Compound, Space group, System, measured, Functional, Remark, Result
Al2Ir, P4/mmm, -, -, PET-OMat-S (machine-learned potential), -, V/N 17 Å³ per atom
Cd2ZnS3, P3m1, in the Cd2ZnSe3 lattice, -, DFT (PBE), -, mean nearest-neighbour (NN) spacing 2.565 Å; average S-site bond length (4 nearest neighbors) 2.615 Å
thallium bismuth selenide, R-3m, -, -, HSE06 hybrid DFT, -, computed Eg^dir 0.612 eV
Zr2Ga3Al3, I-4m2, "+1.6% (001) biaxial strain, out-of-plane dimension fixed", -, DFT (PBE), -, electronic density of states near the Fermi level (within about 0.2 eV) 0.275 states/eV per atom
Ca2AuN, Fm-3m, at a pressure of 2.5 GPa, -, LAK, -, electron band mass 0.18 m₀
Mg2SnSiN4, I-4, -1% isotropic strain within the (001) plane, -, PBE+D3, -, electron band mass 0.27 m₀
Ge5Si, P3m1, +0.75% biaxial strain in the (11-20) plane, -, GFN1-xTB (tight binding), -, lowest optical phonon frequency at Γ (imaginary shown as negative) 48.97 cm⁻¹
CuNi, R-3m, on the lattice of PdNi, -, revTPSS, -, mean Fermi speed 3.125 10⁵ m/s; largest local spin magnetic moment μ_spin 0.232 μ_B
half-Heusler ScPdSb, -, +0.75% isotropic strain within the (110) plane, unstrained ScPdSb (F-43m): band gap 0.23 eV, HSEsol, -, computed energy gap 0.4 eV
AgCu, P3m1, -, -, DFT-LDA, -, electronic density of states near the Fermi level (within about 0.2 eV) 0.286 states/eV per atom; mean Fermi speed 11.27 10⁵ m/s
Mo4FeSe8, F-43m, -, -, MACE-MPA-0 (machine-learned potential), without LO-TO splitting, top zone-centre optical mode 312 cm⁻¹
Al2NP, Cm, in the Ga2NP lattice, -, DFT (PBE), -, computed energy gap 0.2 eV